First-principles data

SevenNet-l3i5 (machine-learned potential) gives HgSnGeO (R3m) a single-crystal elastic constant C44 of 13.48 GPa, a νH of 0.380, an isotropic aggregate VP of 2.905 km s⁻¹, an aggregate shear-wave velocity VS of 1.280 km s⁻¹ and a ΘD (elastic) of 147.9 K.

SevenNet-l3i5 (machine-learned potential) gives LiAgB2C2 (P-3m1) (remark: doubtful: it relaxed to a cell whose proportions differ from the given one's by over 8%) a single-crystal elastic constant C44 of 1.81 GPa and a νH of 0.355.

PBEsol gives TaVN2 (P-6m2) a single-crystal elastic constant C44 of 252.2 GPa, a νH of 0.209, an isotropic aggregate VP of 7.833 km s⁻¹, an aggregate shear-wave velocity VS of 4.753 km s⁻¹ and a ΘD (elastic) of 735.8 K.

PET-MAD-S 1.6 (machine-learned potential) predicts that Sn4S7Se (R3m) has a single-crystal elastic constant C44 of 25.16 GPa, a νH of 0.249, an isotropic aggregate VP of 4.296 km s⁻¹, an aggregate shear-wave velocity VS of 2.485 km s⁻¹ and a ΘD (elastic) of 284.6 K.

PET-OMAD-S (machine-learned potential) gives BeGeBi2 (P3m1) a single-crystal elastic constant C44 of 17.33 GPa, a νH of 0.297, an isotropic aggregate VP of 3.133 km s⁻¹, an aggregate shear-wave velocity VS of 1.683 km s⁻¹ and a ΘD (elastic) of 185.0 K.

SevenNet-0 (machine-learned potential) predicts that CaPbPt3O8 (R3m) has a single-crystal elastic constant C44 of 34.81 GPa, a νH of 0.354, an isotropic aggregate VP of 4.402 km s⁻¹, an aggregate shear-wave velocity VS of 2.095 km s⁻¹ and a ΘD (elastic) of 289.6 K.

LDA predicts that CsCd4P3 (R-3m) has a single-crystal elastic constant C44 of 27.47 GPa, a νH of 0.299, an isotropic aggregate VP of 3.977 km s⁻¹, an aggregate shear-wave velocity VS of 2.131 km s⁻¹ and a ΘD (elastic) of 245.4 K.

Stillinger-Weber (force field) gives ordered CdS0.2Se0.8 (R3m) a single-crystal elastic constant C44 of 30.58 GPa, a νH of 0.250, an isotropic aggregate VP of 4.213 km s⁻¹, an aggregate shear-wave velocity VS of 2.432 km s⁻¹ and a ΘD (elastic) of 267.7 K.

As measured, LiNbO3 (R3c) has a C44 of 60.1 GPa (trigonal, single crystal, 293 K, ultrasonic), a Poisson's ratio of 0.25, a longitudinal speed of sound of 6.57 km/s (acoustic velocity for backward Brillouin scattering), a transverse speed of sound of 3600 m/s (single crystal, quasi-shear wave, about 5 deg from Z axis in Y-Z plane) and a Debye temperature of 503 K. PET-OMAD-S (machine-learned potential) predicts that ferroelectric LiNbO3 (R3c) has a single-crystal elastic constant C44 of 61.73 GPa, a νH of 0.242, an isotropic aggregate VP of 6.587 km s⁻¹, an aggregate shear-wave velocity VS of 3.844 km s⁻¹ and a ΘD (elastic) of 579.3 K.

Measurements on InN (P63mc) find a Vickers hardness of 11.2 GPa and a Debye temperature of 660 K (298 K). Measurements on InN (P63mc) find a C44 of 55 GPa (film, grazing-incidence inelastic x-ray scattering). PBE predicts that wurtzite InN (P63mc) has a single-crystal elastic constant C44 of 47.12 GPa, a νH of 0.309, an empirically estimated Vickers hardness of 8.039 GPa, an isotropic aggregate VP of 5.379 km s⁻¹, an aggregate shear-wave velocity VS of 2.830 km s⁻¹ and a ΘD (elastic) of 373.2 K.

PET-OMAD-S+D3(BJ) (machine-learned potential) predicts that Sn3S5Se (P3m1) has a single-crystal elastic constant C44 of 16.17 GPa and a νH of 0.260.

MACE-MPA-0 (machine-learned potential) gives VW4C5 (P-6m2) a single-crystal elastic constant C44 of 206.7 GPa.

PET-OMat-S (machine-learned potential) gives TaWMoP3 (P3m1) a single-crystal elastic constant C44 of 181.1 GPa, a νH of 0.235, an isotropic aggregate VP of 6.215 km s⁻¹, an aggregate shear-wave velocity VS of 3.659 km s⁻¹ and a ΘD (elastic) of 489.7 K.

PBE predicts that fluorite-type PtGa2 (Fm-3m) has a single-crystal elastic constant C44 of 24.66 GPa.

PET-OMat-S (machine-learned potential) gives MnAgGe (I4/mmm) a single-crystal elastic constant C44 of 9.59 GPa.

PET-OMat-S (machine-learned potential) gives Pt2Bi3 (P63/mmc) a single-crystal elastic constant C44 of 23.37 GPa, a νH of 0.396, an isotropic aggregate VP of 2.958 km s⁻¹, an aggregate shear-wave velocity VS of 1.227 km s⁻¹ and a ΘD (elastic) of 140.3 K.

MACE-MPA-0 (machine-learned potential) predicts that LuY2N3 (P-3m1) has a single-crystal elastic constant C44 of 120.8 GPa, a νH of 0.192, an isotropic aggregate VP of 6.536 km s⁻¹, an aggregate shear-wave velocity VS of 4.036 km s⁻¹ and a ΘD (elastic) of 545.1 K.

PET-OMAD-S (machine-learned potential) gives Li6CuGa (P-6m2) a single-crystal elastic constant C44 of 9.30 GPa, a νH of 0.330, an isotropic aggregate VP of 3.957 km s⁻¹, an aggregate shear-wave velocity VS of 1.992 km s⁻¹ and a ΘD (elastic) of 267.0 K.

SevenNet-0 (machine-learned potential) gives ordered Ta0.2Nb0.8N (R-3m) a single-crystal elastic constant C44 of 66.84 GPa, a νH of 0.413, an isotropic aggregate VP of 5.565 km s⁻¹, an aggregate shear-wave velocity VS of 2.141 km s⁻¹ and a ΘD (elastic) of 323.6 K.

MACE-MPA-0 (machine-learned potential) predicts that Sr2FeNiO6 (P4/mmm) has a single-crystal elastic constant C44 of 78.46 GPa.

PET-OMat-S (machine-learned potential) predicts that Fe2Co4CdSi (R-3m) has a single-crystal elastic constant C44 of 72.07 GPa.

MACE-MPA-0 (machine-learned potential) gives KTlCl2 (P-3m1) a single-crystal elastic constant C44 of 8.97 GPa, a νH of 0.298, an isotropic aggregate VP of 2.622 km s⁻¹, an aggregate shear-wave velocity VS of 1.407 km s⁻¹ and a ΘD (elastic) of 144.2 K.

SevenNet-0 (machine-learned potential) gives Cd3Sc2O6 (R3m) a single-crystal elastic constant C44 of 20.38 GPa.

PET-OMat-S (machine-learned potential) predicts that MnFe2Pt9 (P4/mmm) has a single-crystal elastic constant C44 of 103.0 GPa.

PET-MAD-S 1.6 (machine-learned potential) predicts that CdAlInTe4 (I-4) has a single-crystal elastic constant C44 of 22.41 GPa.

PET-OMat-S (machine-learned potential) predicts that HfNb2WN2 (P4mm) has a single-crystal elastic constant C44 of 55.59 GPa, a νH of 0.364, an isotropic aggregate VP of 5.191 km s⁻¹, an aggregate shear-wave velocity VS of 2.397 km s⁻¹ and a ΘD (elastic) of 336.8 K.

SevenNet-l3i5 (machine-learned potential) gives Cu2Co3Ni3 (P-4m2) a single-crystal elastic constant C44 of 121.8 GPa.

PET-OMat-S (machine-learned potential) predicts that ordered In0.5Ga0.5Sb (P3m1) has a single-crystal elastic constant C44 of 17.78 GPa, a νH of 0.273, an empirically estimated Vickers hardness of 3.164 GPa, an isotropic aggregate VP of 3.550 km s⁻¹, an aggregate shear-wave velocity VS of 1.983 km s⁻¹ and a ΘD (elastic) of 204.2 K.

SevenNet-0 (machine-learned potential) gives InAlS3 (R-3) a single-crystal elastic constant C44 of 9.99 GPa, a νH of 0.393, an isotropic aggregate VP of 4.878 km s⁻¹, an aggregate shear-wave velocity VS of 2.048 km s⁻¹ and a ΘD (elastic) of 253.7 K.

Experimentally, TiN (Fm-3m) has a C44 of 163 GPa (cubic), a Poisson's ratio of 0.19 (cubic), a longitudinal speed of sound of 9.4 km/s (Brillouin scattering), a transverse speed of sound of 5.72 km/s (Brillouin scattering) and a Debye temperature of 636 K (rock-salt (B1)). PBEsol predicts that rock-salt TiN has a single-crystal elastic constant C44 of 165.5 GPa, a νH of 0.230, an isotropic aggregate VP of 10.09 km s⁻¹, an aggregate shear-wave velocity VS of 5.979 km s⁻¹ and a ΘD (elastic) of 935.2 K.

PBEsol gives ordered Sn0.25Si0.25Ge0.5 (P-4m2) a single-crystal elastic constant C44 of 49.10 GPa, a νH of 0.241, an empirically estimated Vickers hardness of 6.043 GPa, an isotropic aggregate VP of 4.880 km s⁻¹, an aggregate shear-wave velocity VS of 2.851 km s⁻¹ and a ΘD (elastic) of 323.6 K.

SevenNet-0 (machine-learned potential) predicts that ScGaN2 (R-3m) has a single-crystal elastic constant C44 of 86.04 GPa.